Task: estimate the HSE06 result for Zr$_{4}$N (110) [No. 64] (thickness t = 5.6 Å).
Answer: work function 3.33 eV

Q: What does PBEsol give for the (10-10) surface of La6ZnBi2 [P-62m] (15.0 Å film)?
A: The surface energy is 0.91 J/m2.

Q: What does r2SCAN+rVV10 give for the point defect $\mathrm{He_{i}}^{0}$ in magnesium telluride (MgTe) [No. 166] (cell size N$_{atoms}$ = 28)?
A: The computed widest gap near the Fermi level is 2.535 eV and the computed gap between filled and empty levels is 2.535 eV.
As measured, undoped MgTe (F-43m) has a band gap of 3.67 eV (2 K).

Task: estimate the HSE06 result for TiPdGe [No. 186] (remark: doubtful: it includes the strain energy of another functional's geometry).
Answer: energy of formation -0.74 eV/atom

Task: estimate the LDA result for Si$_{4}$SeS$_{3}$ [No. 5] (remark: doubtful: it relaxed to a cell whose proportions differ from the given one's by over 8%).
Answer: volume 22.7 Å³/atom

Task: estimate the PBEsol result for the point defect $\mathrm{Zn_{Te}}^{0}$ (next to 2 Cd and 2 Mg) in Mg$_{2}$CdZnTe$_{4}$ [No. 25] (cell size N$_{atoms}$ = 32).
Answer: computed widest gap near the Fermi level 0.842 eV and computed gap between filled and empty levels 0.842 eV

Task: estimate the HSE06 result for the point defect $\mathrm{V_{Fe}}^{0}$ in Sc$_{5}$Fe$_{2}$Cu [No. 69] (cell size N$_{atoms}$ = 32).
Answer: density of states within about 0.4 eV of the Fermi level 0.727 states/eV per atom

Q: What does PET-MAD-S 1.6 (machine-learned potential) give for MgLuScB$_{6}$ [No. 187]?
A: The shear modulus (Hill average) is 138.0 GPa, the Young's modulus (Hill average) is 314.8 GPa, the highest zone-centre vibration of the computed cell is 681.1 cm⁻¹, the energy of mixing from MgSc2B6 and MgLu2B6 in the P6/mmm structure is 3.641 meV/atom, the Poisson's ratio (Hill average) is 0.140 and the longitudinal speed of sound in a polycrystal is 7.700 km/s.

Task: estimate the BEEF-vdW result for the point defect $\mathrm{Ta_{Ti}}$ (14-fold site) in Ti$_{6}$Ga$_{2}$C [No. 189] (1/18 substitution) (remark: doubtful: it includes the strain energy of another functional's geometry).
Answer: substitution energy 0.28 eV

Q: What does HSE06 give for VWGe$_{4}$ (101) [No. 123] (thickness t = 9.1 Å) (remark: doubtful: it includes the strain energy of another functional's geometry)?
A: The surface energy is 1.82 J/m2.

Q: What does optPBE-vdW give for BaCaZnP$_{2}$ (100) [No. 36] (thickness t = 8.3 Å)?
A: The ionization energy is 3.70 eV.

Q: What does r2SCAN give for the point defect $\mathrm{Tl_{Si}}$ in hexagonal tungsten silicide (1/18 substitution)?
A: The computed gap between filled and empty levels is 0.000 eV.